NiPt3Si4 (P21/m), (012) surface, no spin / r2SCAN / work function 4.96 eV
GdScS3 (Pnma) / r2SCAN (remark: the magnetic order is undecided) / net magnetic moment 0.00 μB/atom
LaGaN2 (Pna21) / r2SCAN / bulk modulus 126 GPa
Be4PoTe3 (P-43m), temperature: 300 / r2SCAN+rVV10 / lattice thermal conductivity along c at 300 K by the Boltzmann equation in r2SCAN 41.70 W/(m K)
Al2Ti2GeO9 (C2/c) / HSEsol / net magnetic moment 0.00 μB/atom
K2SnSi3O9·H2O (P21/c), (011) surface plane / r2SCAN / surface energy 0.88 J/m2
SrLa2B15H2 (I4/mmm) / r2SCAN / least plasma energy over polarisations 0.55 eV / ratio of the second-greatest to the greatest of the three principal plasma energies 1 / share of sunlight that a flat surface absorbs 52 % / transmittance of daylight through a film 10 nm thick 72 % / plasmonic quality −ε1/ε2 at 633 nm 0.00 / reflectance at 633 nm 13 %
ThIrSn (P-62m), gap: HSE06 / r2SCAN, with independent particles / thickness for an optical density of 3 at 193 nm 42 nm / film's refractive index n at 193 nm 1.59 / film's extinction coefficient k at 193 nm 2.56
NiPdSi (P-62m) / r2SCAN, harmonic / top of the phonon spectrum by r2SCAN 422 cm⁻¹ / lowest phonon among the waves that double the cell (negative if imaginary) by r2SCAN 70 cm⁻¹ / ratio of the lowest phonon gap's upper edge to its lower (1 if there is no gap) by r2SCAN 1 / harmonic heat capacity per volume at 298 K by r2SCAN 2.99 MJ/(m³·K)
ZnGa2GeN4 (Pmn21) / r2SCAN / density 6.10 g/cm³ / energy above competing phases -1 meV/atom / cohesive energy 4.27 eV/atom
KBaCu2Sb2 (P21/c) / r2SCAN+rVV10 / shear modulus 25 GPa / Young's modulus 63 GPa
Heusler Ru2ZrSn, temperature: 300 / Boltzmann equation in r2SCAN+rVV10 (remark: without scattering by electrons) / mean lattice thermal conductivity in r2SCAN with dispersion forces at 300 K 28.5 W/(m K) / lattice thermal conductivity in its worst direction at 300 K by the Boltzmann equation in r2SCAN 28.53 W/(m K) / ratio of the best direction's lattice thermal conductivity to the worst's at 300 K by the Boltzmann equation in r2SCAN 1.00
PbSn3Se4 (P21/m) / HSE06 / theoretical least direct gap 1.28 eV
RbIrTaO6 (P4122), (110) surface plane / r2SCAN / surface energy 0.85 J/m2
HgCd3Se4 (I-42m) / Boltzmann equation in r2SCAN+rVV10 / share of the lattice thermal conductivity that is tunnelling between modes at 300 K by the Boltzmann equation in r2SCAN 9.63 % / ratio of the best direction's lattice thermal conductivity to the worst's at 300 K by the Boltzmann equation in r2SCAN 1.02 / lattice thermal conductivity in its worst direction at 300 K by the Boltzmann equation in r2SCAN 1.07 W/(m K) / mean width of the phonons, as a share of their frequency, in r2SCAN with dispersion forces at 300 K 3.3 % / mean lattice thermal conductivity at 300 K by the Boltzmann equation in r2SCAN 1.08 W/(m K)
Be2TeSe (I-42d) / DD-RSH-CAM with spin-orbit coupling / theoretical excess of the least direct gap over the band gap by DD-RSH-CAM 0.00 eV
SrZrO3 (Pnma), (100) surface / r2SCAN / surface energy 1.33 J/m2
CdBe5Se6 (P-4m2) / HSE06 / theoretical band gap 3.23 eV
Ni2SbAs (P-6m2) / r2SCAN+rVV10 / formation energy -0.26 eV/atom
rhodonite (MnSiO3) (P-1) / Boltzmann equation in r2SCAN+U / share of the lattice thermal conductivity that is tunnelling between modes at 300 K by the Boltzmann equation in r2SCAN+U 36.00 % / mean width of the phonons, as a share of their frequency, at 300 K by the Boltzmann equation in r2SCAN+U 2.90 %
tetragonal germanium dioxide, temperature: 300 / Boltzmann equation in the hybrid HSE06 / mean lattice thermal conductivity in HSE06 at 300 K 46.5 W/(m K) / lattice thermal conductivity in its worst direction at 300 K by the Boltzmann equation in HSE06 38.29 W/(m K) / ratio of the best direction's lattice thermal conductivity to the worst's at 300 K by the Boltzmann equation in HSE06 1.64 / mean width of the phonons, as a share of their frequency, at 300 K by the Boltzmann equation in HSE06 0.89 % / share of the lattice thermal conductivity that is tunnelling between modes at 300 K by the Boltzmann equation in HSE06 0.55 %; vs expt.: GeO2 (P42/mnm): thermal conductivity = 52.9 W/(m K) (film, 1100 nm, along c, 300 K, time-domain thermoreflectance)
NaPb2LaSe4 (Imma), (010) surface plane / r2SCAN / surface energy 0.28 J/m2
ThTeSe2 (Pm) / HSE06 with spin-orbit coupling where it matters, over all directions / mean electron effective mass 0.26 m_e
W2Be2SiC4 (R-3m) / HSE06 / density 10.07 g/cm³ / energy above competing phases 233 meV/atom